DFT results

PBEsol predicts that CoAgAl2 [P4/mmm] has a density of states within about 0.2 eV of the Fermi level of 0.346 states/eV per atom, a mean Fermi velocity of 6.424 10⁵ m/s, a spin polarisation near the Fermi level of 6.04 %, a shear modulus (Hill average) of 61.08 GPa, a Young's modulus (Hill average) of 159.5 GPa and an elastic constant C11 of 237.2 GPa.
r2SCAN predicts that In2PAs [P-4m2] has a lowest optical phonon at the zone centre (negative if imaginary) of 60.73 cm⁻¹.
vdW-DF-C09 predicts that InSb3S6 [R3m] (+2.25% shear strain between [11-20] and [1-100]) has a hole mass (harmonic mean over directions) of 0.754 m_e.
WC+SOC predicts that an isolated sheet of MoTe2 (-2.4% biaxial strain in its plane) has a calculated smallest direct gap of 1.176 eV.
r2SCAN gives WMoS2Se2 [P-6m2] (-1.2% biaxial strain in the (0001) plane) a calculated band gap of 1.10 eV. Experimentally, WMoS2Se2 (alloy, P63/mmc) has an optical gap of 1.74 eV (nanostructure, UV-Vis absorbance).
PET-OMat-S (machine-learned potential) gives MnCrC2O6 [R-3] (remark: without LO-TO splitting) a top optical phonon of 1364 cm-1.
PBE predicts that TiC [P63/mmc] has an energy of formation of -0.66 eV/atom. As measured, TiC (cubic face-centered, Fm-3m) has a formation enthalpy of -43.9 kcal/mol.
PBEsol gives MnFe4Pt2Pd3 [Pm] a net moment of 1.75 μB/atom.